Simulation summary

According to HSE06 hybrid DFT, Rb$_{2}$(IO$_{3}$)(NO$_{3}$) (space group Cm) has a calculated band gap E$_{g}$ of 4.1 eV.
According to HSE06 hybrid DFT, GaAsO$_{4}$ (space group P$\bar{4}$3n) has a calculated band gap E$_{g}$ of 5.8 eV.
At the HSE06 hybrid DFT level, Tl$_{2}$BaI$_{4}$ (space group I4/mmm) shows a calculated band gap E$_{g}$ of 2.2 eV.
At the r2SCAN meta-GGA level, Ca$_{8}$Si$_{19}$O$_{40}$F$_{12}$ (space group P1) shows a calculated band gap E$_{g}$ of 4.3 eV.
According to HSE06 hybrid DFT, CuHgSBr (space group Pmc21) has a calculated band gap E$_{g}$ of 1.8 eV.
At the r2SCAN meta-GGA level, ZrVGa (space group Cmcm) shows a calculated band gap E$_{g}$ of 0.0 eV.
According to HSE06 hybrid DFT, MgSe$_{2}$ (space group Pnnm) has a calculated band gap E$_{g}$ of 2.0 eV.
According to HSE06 hybrid DFT, Li2Mg(CN2)2 (space group P-3m1) has a calculated band gap E$_{g}$ of 5.1 eV.
At the HSE06 hybrid DFT level, P$_{2}$S (space group P3$_{1}$21) shows a calculated band gap E$_{g}$ of 1.7 eV.
According to r2SCAN meta-GGA, Li$_{3}$Lu$_{3}$Si$_{2}$C (space group P$\bar{6}$2m) has a calculated band gap E$_{g}$ of 0.0 eV.
According to HSE06 hybrid DFT, Ba$_{2}$InAlO$_{5}$ (space group P6$_{3}$/mmc) has a calculated band gap E$_{g}$ of 3.4 eV.
According to HSE06 hybrid DFT, YTeCl (space group Pmmn) has a calculated band gap E$_{g}$ of 1.9 eV.
At the HSE06 hybrid DFT level, suolunite (Ca$_{2}$Si$_{2}$O$_{5}$(OH)$_{2}$·H$_{2}$O) (space group Fdd2) shows a calculated band gap E$_{g}$ of 7.1 eV.
At the HSE06 hybrid DFT level, Ba$_{6}$HfTi$_{5}$O$_{18}$ (space group Amm2) shows a calculated band gap E$_{g}$ of 3.9 eV.
According to r2SCAN meta-GGA, MnSc3C4 (space group Immm, no. 71) has a calculated band gap E$_{g}$ of 0.0 eV.
At the G0W0 with spin-orbit coupling level, InGaS$_{3}$ (space group Cmc2$_{1}$) shows a calculated band gap E$_{g}$ of 3.0 eV. Measurements on InGaS3 (P61) find a band gap of 2.73 eV (imaging spectroscopic ellipsometry).